| Crystal | Symmetry | System | observed | Functional | Remark | Volume per atom [Å^3/atom] |
|---|---|---|---|---|---|---|
| C12H12S4 | P2_1/c | P = 2 GPa | C12H12S4 (P21/c) at ambient pressure: volume 10.66 Å³/atom (296 K, diffraction) | r2SCAN+D3(BJ) | - | 9.1 |
| As2 Ge1 Pb1 | I-42d | P = 1 GPa | - | TM | doubtful: it relaxed to a cell whose proportions differ from the given one's by over 8% | 24.2 |
| Ta1 W2 | P6_3/mmc | - | - | BEEF-vdW | - | 17.6 |
| Co1 Cu1 Ir1 Ti1 | F-43m | - | - | r2SCAN | doubtful | 13.2 |